Calculated properties

formula	symmetry	case	expt.	method	remark	result
MoTaSnSe6	P3m1	-	-	HSE06 hybrid DFT	-	calculated band gap 0.00 eV
Fr2AgCl5	P4/mmm	-	-	r2SCAN meta-GGA	-	volume 35.3 Å³/atom
Ag2ZnSiSe2S2	C2	-	-	r2SCAN meta-GGA	-	lowest optical phonon at the zone centre (negative if imaginary) 11.93 cm⁻¹; mean electronic relative permittivity 6.438; long-wavelength refractive index (mean over directions) 2.537
TaPtGe	P21/m	-	-	PET-OMat-S (machine-learned potential)	-	bulk modulus 167 GPa
ScBi3Se6	R3m	-	-	r2SCAN+D3(BJ)	without LO-TO splitting	highest zone-center phonon 257 cm-1
BaSrO4	Cmmm	+1% (100) biaxial strain, out-of-plane dimension fixed	-	r2SCAN meta-GGA	-	energy relative to the unstrained cell 1.724 meV/atom; mean in-plane stress, positive in tension 1.760 GPa
Ta2V	I4/mmm	fixed Ta2Nb cell	-	DFT-LDA	-	calculated band gap 0.00 eV
copper(II) selenite (CuSeO3)	P-1	pressure: 6 GPa	CuSeO3 (phase not stated) at ambient pressure: band gap 3.9 eV	HSE06+D3(BJ)	not the ground state	calculated band gap 3.09 eV
Zr4PbGe	Imma	-	-	r2SCAN meta-GGA	-	density of states within about 0.4 eV of the Fermi level 0.726 states/eV per atom
TiHfAu	P-3m1	-	-	PET-OMAD-S (machine-learned potential)	-	lowest optical phonon at the zone centre (negative if imaginary) 52.96 cm⁻¹
zinc telluride (ZnTe)	F-43m	+2.25% (111) biaxial strain, out-of-plane dimension fixed	unstrained ZnTe (F-43m): band gap 2.2 eV (approximate)	WC	-	calculated smallest direct gap 0.821 eV
Ca3S2Te	P-3m1	(0001)-plane biaxial strain: -0.75%	-	PET-OMat-S (machine-learned potential)	without LO-TO splitting	highest zone-center phonon 288 cm-1
WO3	P-421m	-	WO3 (P21/c): volume 13.22 Å³/atom (diffraction)	r2SCAN meta-GGA	-	volume 13.9 Å³/atom
CrW2	C2/m	fixed VW2 cell	-	r2SCAN meta-GGA	-	calculated band gap 0.00 eV
Lu2NBi	P4/nmm	-	-	r2SCAN meta-GGA	-	elastic constant C11 117.2 GPa; elastic constant C12 141.7 GPa; elastic constant C13 26.39 GPa; elastic constant C33 137.3 GPa; elastic constant C44 24.35 GPa
NaLiBe2Sb2	P-3m1	+3.6% strain along the [11-20] axis, no transverse cell relaxation	-	DFT (PBEsol)	-	mean distance to the nearest neighbour 2.633 Å; shortest distance from Be to its first shell of neighbours 2.483 Å; longest distance from Be to its first shell of neighbours 2.776 Å
V2FePd5	I4/mmm	-	-	PBEsol+SOC	-	density of states within about 0.2 eV of the Fermi level 1.077 states/eV per atom; largest spin moment on one atom 3.169 μB; largest orbital moment on one atom, in size 0.083 μB
NaLi2SbBr6	R-3	-	-	HSE06 hybrid DFT	-	electron effective mass 0.82 m_e
SrAgBi	I41md	pressure: 4 GPa	-	r2SCAN meta-GGA	without LO-TO splitting	highest zone-center phonon 172 cm-1
PtNi2Si	I4/mcm	-	-	DFT (PBEsol)	-	elastic constant C33 375.7 GPa; elastic constant C44 103.0 GPa; Poisson's ratio (Hill average) 0.329; longitudinal speed of sound in a polycrystal 5.500 km/s; transverse speed of sound in a polycrystal 2.779 km/s; elastic Debye temperature 406.8 K
SrSbAs	P3m1	-	-	DFT (PBEsol)	-	lowest optical phonon at the zone centre (negative if imaginary) 81.74 cm⁻¹
Y4Si3GeO14	Pm	-	-	r2SCAN meta-GGA	-	highest zone-centre vibration of the computed cell 1029 cm⁻¹; energy of mixing from Y2Si2O7 and Y2Ge2O7 in the P21/m structure 3.546 meV/atom
InAlPBi	Pmc21	-	-	optB88-vdW	-	volume 29.1 Å³/atom
Ti2WNi	P4/mmm	-	-	SevenNet-l3i5 (machine-learned potential)	-	lowest optical phonon at the zone centre (negative if imaginary) 107.9 cm⁻¹
Al2BAs3	I-4m2	-	-	DSH	-	calculated smallest direct gap 1.622 eV
Hf3ZrGe4Sb4	I4mm	pressure: 3 GPa	-	PET-OMat-S (machine-learned potential)	-	volume 20.5 Å³/atom
InScO3	R3c	-	-	DFT (PBEsol)	without LO-TO splitting	highest zone-center phonon 624 cm-1
Mg2InGa	P4/mmm	-	-	SevenNet-l3i5 (machine-learned potential)	-	formation energy -0.10 eV/atom
α-arsenic(III) telluride	C2/m	[001] axis strained uniaxially by -1.5%	unstrained As2Te3 (C2/m): volume 28.45 Å³/atom (diffraction)	SevenNet-l3i5+D3(BJ) (machine-learned potential)	-	volume 27.4 Å³/atom
SnSi5	I-4m2	+1.5% uniaxial strain along [001]	-	WC	-	volume 22.6 Å³/atom
HfTeSe4	C2/m	-	-	SevenNet-l3i5+D3(BJ) (machine-learned potential)	-	volume 25.6 Å³/atom
Sc3Pt2Ga	P4/mmm	-	-	MS1	-	formation energy -1.09 eV/atom